Simulation summary

At the B3LYP level, BiSeBr (P2$_1$/m) shows a calculated E$_g$ (direct) of 2.775 eV. In the lab, BiSeBr (Pnma) shows a smallest direct gap of 1.54 eV (film, room-temperature photoluminescence peak).
At the evGW@r2SCAN level, Sr$_2$ZnPbTe$_4$ (P2/m) shows a calculated E$_g$ (direct) of 1.683 eV.
According to r2SCAN meta-GGA, B20 RuSi (-1% uniaxial strain along [110]) has a calculated E$_g$ (direct) of 0.405 eV. Experiment gives unstrained RuSi (P213) a band gap of 0.31 eV (activated resistivity).
According to r2SCAN+D3(BJ), MgCu$_2$SiSe$_4$ (Pmn2$_1$) (+6.75% shear strain between [010] and [100]) has a calculated E$_g$ (direct) of 1.294 eV.
According to HSE06 hybrid DFT, Ge$_2$ZrTiO$_8$ (Imm2) has a calculated E$_g$ (direct) of 3.435 eV.
According to HSE06 hybrid DFT, AlBNP (P3m1) (+1.5% biaxial strain in the (0001) plane, other dimensions held) has a calculated E$_g$ (direct) of 2.184 eV.
According to OFR2, Mg2Sb3As (C2) has a calculated E$_g$ (direct) of 0.974 eV.
At the HSE06 hybrid DFT level, YAl$_2$GaN$_4$ (Pmm2) shows a calculated E$_g$ (direct) of 3.636 eV.
At the EV93 level, MgGeN$_2$ (R$\bar{3}$m) (-3% biaxial strain in the (10-10) plane) shows a calculated E$_g$ (direct) of 3.600 eV. In the lab, MgGeN2 (Pna21) shows a band gap of 4.28 eV (film, optical transmittance).
At the HSE06 hybrid DFT level, Mg$_3$HgTe$_4$ (Pm) shows a calculated E$_g$ (direct) of 1.863 eV.
At the rSCAN level, zinc blende BeS (+3% biaxial strain in the (001) plane) shows a calculated E$_g$ (direct) of 5.981 eV.
According to HSE06 hybrid DFT, Na$_2$CdGeSe$_4$ (I$\bar{4}$2m) has a calculated E$_g$ (direct) of 2.373 eV.
At the HISS level, B$_5$P$_2$As$_2$Sb (R3m) shows a calculated E$_g$ (direct) of 2.938 eV and a hole effective mass (harmonic mean over directions) of 0.286 m₀.
At the DFT (PBEsol) level, scheelite-type LuVO$_4$ (I4$_1$/a) (+3% shear strain between [100] and [001]) shows a calculated E$_g$ (direct) of 2.543 eV. In experiments on unstrained LuVO4 (I41/amd), the band gap is 3.87 eV (luminescence excitation spectra).
At the r2SCANh level, BaSrSe₂O₆ (No. 148) (+1.5% axial strain in the [11̄00] direction) shows a calculated E$_g$ (direct) of 5.774 eV.
At the HSE06 hybrid DFT level, AuVO3 (Cm) shows a calculated E$_g$ (direct) of 2.532 eV.